Computed values

| Compound | Symmetry | Theory | Result | measured |
|---|---|---|---|---|
| monoclinic AcBiO$_{2}$Se | Cm | HSE06 | calculated smallest valence-to-conduction band separation at the same k-point 2.64 eV | - |
| LiCN2H | R3 | r2SCAN | ΔE$_{f}$ -0.44 eV/atom | - |
| orthorhombic YAs$_{2}$O$_{4}$I | Amm2 | r²SCAN+rVV10 | calculated smallest valence-to-conduction band separation at the same k-point 2.42 eV | - |
| orthorhombic KVO$_{3}$ | Pbcm | r2SCAN | calculated bandgap 3.41 eV | band gap = 3.1 eV (powder, 295 K, diffuse reflectance) |
| tetragonal Ca$_{2}$Pd$_{4}$As$_{3}$ | I$\bar{4}$m2 | r2SCAN | ΔE$_{f}$ -0.86 eV/atom | - |
| cubic MgPd$_{2}$Cu | Fm$\bar{3}$m | r2SCAN | V/N 14.2 Å³ per atom | - |
| tetragonal Li$_{2}$HgCl$_{4}$ | I$\bar{4}$2m | r2SCAN | high-frequency dielectric constant ε$_{∞}$ 2.98 | - |
| cubic ZnBe$_{3}$Te$_{4}$ | P$\bar{4}$3m | r²SCAN, of the electrons alone | index of refraction 2.668; birefringence 0.000 | - |